Simulation summary

LaCo$_2$Sn$_2$B [P4/mmm, tetragonal]; PET-OMat-S (machine-learned potential); elastic constant C44 46.20 GPa; Poisson's ratio (Hill average) 0.308; longitudinal speed of sound in a polycrystal 4.534 km/s; transverse speed of sound in a polycrystal 2.389 km/s; elastic Debye temperature 305.5 K
AuCu$_2$SbS$_4$ [I$\bar{4}$2m, tetragonal]; HSEsol; elastic constant C44 7.10 GPa; Poisson's ratio (Hill average) 0.416; longitudinal speed of sound in a polycrystal 4.072 km/s; transverse speed of sound in a polycrystal 1.546 km/s; elastic Debye temperature 192.0 K
TiCoCuIn [F$\bar{4}$3m, cubic]; DFT-PBEsol; elastic constant C44 56.66 GPa; Poisson's ratio (Hill average) 0.376; longitudinal speed of sound in a polycrystal 5.061 km/s; transverse speed of sound in a polycrystal 2.256 km/s; elastic Debye temperature 314.4 K
NiAgBi$_4$ [P4/mmm, tetragonal]; MACE-MPA-0 (machine-learned potential); elastic constant C44 5.65 GPa; Poisson's ratio (Hill average) 0.411; longitudinal speed of sound in a polycrystal 2.611 km/s; transverse speed of sound in a polycrystal 1.013 km/s; elastic Debye temperature 113.6 K
LuVN$_2$ [P6$_3$/mmc, hexagonal]; DFT-PBEsol; elastic constant C44 175.4 GPa; Poisson's ratio (Hill average) 0.220; longitudinal speed of sound in a polycrystal 6.907 km/s; transverse speed of sound in a polycrystal 4.136 km/s; elastic Debye temperature 625.4 K
Y3Pt2NiGa3 [P-62m]; PET-OMat-S (machine-learned potential); elastic constant C44 53.91 GPa; Poisson's ratio (Hill average) 0.354; longitudinal speed of sound in a polycrystal 3.989 km/s; transverse speed of sound in a polycrystal 1.894 km/s; elastic Debye temperature 236.6 K
Te [P3$_1$21, trigonal]; PET-OMAD-S (machine-learned potential); elastic constant C44 45.64 GPa; Poisson's ratio (Hill average) 0.187; longitudinal speed of sound in a polycrystal 3.207 km/s; transverse speed of sound in a polycrystal 1.990 km/s; elastic Debye temperature 206.1 K [observed: C44 = 30.94 GPa (trigonal, single crystal, 298 K), Poisson's ratio = 0.33 (hexagonal), longitudinal speed of sound = 2610 m/s (hexagonal, 293 K), transverse speed of sound = 1.41 km/s (polycrystal, 98% dense, ultrasonic pulse-echo), Debye temperature = 153 K (low temperature limit)]
Ga$_4$AlP$_3$As$_2$ [R3m, rhombohedral]; PET-MAD-S 1.6 (machine-learned potential); elastic constant C44 39.65 GPa; Poisson's ratio (Hill average) 0.242; Vickers hardness (empirical estimate) 6.791 GPa; longitudinal speed of sound in a polycrystal 5.558 km/s; transverse speed of sound in a polycrystal 3.243 km/s; elastic Debye temperature 386.3 K
rock-salt SnAs [Fm$\bar{3}$m, cubic], at 1 GPa; DFT-PBEsol; elastic constant C44 22.93 GPa; Poisson's ratio (Hill average) 0.297; longitudinal speed of sound in a polycrystal 4.274 km/s; transverse speed of sound in a polycrystal 2.295 km/s; elastic Debye temperature 268.1 K [observed: SnAs (Fm-3m) at ambient pressure: Debye temperature = 235 K (calorimetric)]
BeHg$_4$SSe$_4$ [R3m, rhombohedral]; MACE-MPA-0 (machine-learned potential); elastic constant C44 12.83 GPa; Poisson's ratio (Hill average) 0.371; longitudinal speed of sound in a polycrystal 3.032 km/s; transverse speed of sound in a polycrystal 1.375 km/s; elastic Debye temperature 153.3 K
CaCdOTe [P6$_3$mc, hexagonal]; MACE-MPA-0+D3(BJ) (machine-learned potential); elastic constant C44 24.73 GPa; Poisson's ratio (Hill average) 0.318; longitudinal speed of sound in a polycrystal 3.949 km/s; transverse speed of sound in a polycrystal 2.042 km/s; elastic Debye temperature 238.7 K
chalcopyrite AgTlSe$_2$ [I$\bar{4}$2d, tetragonal]; DFT-PBEsol; elastic constant C44 19.03 GPa; Poisson's ratio (Hill average) 0.381; longitudinal speed of sound in a polycrystal 3.118 km/s; transverse speed of sound in a polycrystal 1.368 km/s; elastic Debye temperature 150.7 K
KNaTeCl6 [P312]; DFT-PBEsol; elastic constant C44 5.72 GPa; highest zone-centre vibration of the computed cell 275.3 cm⁻¹; Poisson's ratio (Hill average) 0.327; longitudinal speed of sound in a polycrystal 2.649 km/s; transverse speed of sound in a polycrystal 1.343 km/s; elastic Debye temperature 142.6 K
Ba$_3$GeSe$_5$ [I4/mcm, tetragonal]; MACE-MPA-0+D3(BJ) (machine-learned potential); elastic constant C44 29.19 GPa; Poisson's ratio (Hill average) 0.260; longitudinal speed of sound in a polycrystal 3.358 km/s; transverse speed of sound in a polycrystal 1.912 km/s; elastic Debye temperature 202.9 K
CdHg$_3$Se$_3$Te [R3m, rhombohedral]; DFT-PBEsol; elastic constant C44 12.18 GPa; Poisson's ratio (Hill average) 0.367; longitudinal speed of sound in a polycrystal 3.002 km/s; transverse speed of sound in a polycrystal 1.374 km/s; elastic Debye temperature 148.3 K
Ba$_2$SrCaSb$_2$ [P$\bar{4}$m2, tetragonal]; optB88-vdW; elastic constant C44 6.71 GPa; Poisson's ratio (Hill average) 0.314; longitudinal speed of sound in a polycrystal 3.059 km/s; transverse speed of sound in a polycrystal 1.593 km/s; elastic Debye temperature 155.7 K